Simulation summary

| crystal | symmetry | case | functional | remark | result | measured |
|---|---|---|---|---|---|---|
| Ir1 Ni1 Si4 | R-3m, No. 166 | uniaxially strained by +0.8% along [0001] | LDA | - | average DOS within approximately ±0.2 eV of the Fermi level 0.224 states/eV per atom; E(ε) − E(0) 0.590 meV atom⁻¹; uniaxial stress (tension positive) 1.464 GPa | - |
| CuHfF6 | R-3m | on the lattice of MnHfF6 | vdW-DF-cx | - | average DOS within approximately ±0.2 eV of the Fermi level 0.856 states/eV per atom | - |
| Cu1 Mo1 | Pm-3m, No. 221 | - | PBEsol | - | average DOS within approximately ±0.2 eV of the Fermi level 1.149 states/eV per atom; average band velocity magnitude at EF 4.396 10⁵ m/s; ΔE relative to Pmma 264.0 meV atom⁻¹ | - |
| Zr2TiGe2 | P4/mbm | on the lattice of Zr2TiSi2 | WC | - | average DOS within approximately ±0.2 eV of the Fermi level 0.996 states/eV per atom | - |
| Au2Pd4Sn3 | P-1 | on the lattice of Au2Ag4Sn3 | r²SCAN | - | average DOS within approximately ±0.2 eV of the Fermi level 0.414 states/eV per atom | - |
| rutile WO2 | P42/mnm, No. 136 | biaxially strained by -1% in the (100) plane | OFR2 | - | average DOS within approximately ±0.2 eV of the Fermi level 0.283 states/eV per atom; E(ε) − E(0) 2.730 meV atom⁻¹; average in-plane stress (tensile positive) -3.817 GPa | - |
| Co7 Rh1 | P-6m2, No. 187 | biaxially strained by +1.2% in the (11-20) plane | PBEsol | - | average DOS within approximately ±0.2 eV of the Fermi level 0.939 states/eV per atom; spin polarization P close to the Fermi level -48.45 %; highest spin moment of any atom 1.764 Bohr magnetons; E(ε) − E(0) 4.229 meV atom⁻¹; average in-plane stress (tensile positive) 5.220 GPa | - |
| Er1 Si1 Ti1 | P4/nmm, No. 129 | biaxially strained by +2.4% in the (110) plane, cell otherwise fixed | HSEsol | - | average DOS within approximately ±0.2 eV of the Fermi level 0.447 states/eV per atom; spin polarization P close to the Fermi level 48.07 %; highest spin moment of any atom 3.115 Bohr magnetons | unstrained Er1 Si1 Ti1 (P4/nmm): ordered moment = 8.4 μB (for Er, 2 K, neutron powder diffraction) |
| Fe1 Nb1 O6 Pb2 | Fm-3m, No. 225 | - | MS0 | not the ground state | average DOS within approximately ±0.2 eV of the Fermi level 0.406 states/eV per atom; spin polarization P close to the Fermi level -100 %; highest spin moment of any atom 0.839 Bohr magnetons | PbFe0.5Nb0.5O3 (alloy, rhombohedral perovskite, R3): ordered moment = 0.8 μB (polycrystal, for Fe, 77 K, neutron diffraction) |
| Al1 C2 Te1 Ti4 | P-6m2, No. 187 | - | LDA | - | average DOS within approximately ±0.2 eV of the Fermi level 0.308 states/eV per atom | - |
| Au4 Ti1 | I4/m, No. 87 | uniaxially strained by -3% along [110] | HSE12 | - | average DOS within approximately ±0.2 eV of the Fermi level 0.329 states/eV per atom; E(ε) − E(0) 3.963 meV atom⁻¹; uniaxial stress (tension positive) -2.680 GPa | - |
| Pt7In | Fm-3m | - | PBEsol | doubtful | average DOS within approximately ±0.2 eV of the Fermi level 1.105 states/eV per atom | - |
| Ru4 Ti5 W1 | P4/mmm, No. 123 | at 2 gigapascals | PBEsol | - | average DOS within approximately ±0.2 eV of the Fermi level 0.466 states/eV per atom | - |
| beta-MoGe2 | I4/mmm, No. 139 | uniaxially strained by +0.8% along [110] | LDA | - | average DOS within approximately ±0.2 eV of the Fermi level 0.247 states/eV per atom; average band velocity magnitude at EF 3.824 10⁵ m/s | - |
| Rh3Co5 | I-4m2 | - | rMS-RPBEl | - | average DOS within approximately ±0.2 eV of the Fermi level 0.975 states/eV per atom; spin polarization P close to the Fermi level -27.87 %; highest spin moment of any atom 2.020 Bohr magnetons | - |
| Ge1 Pd1 Ti1 | P-62m, No. 189 | uniaxially strained by -1% along [1-100] | HSE06 | - | average DOS within approximately ±0.2 eV of the Fermi level 0.228 states/eV per atom; E(ε) − E(0) 0.931 meV atom⁻¹; uniaxial stress (tension positive) -1.816 GPa | - |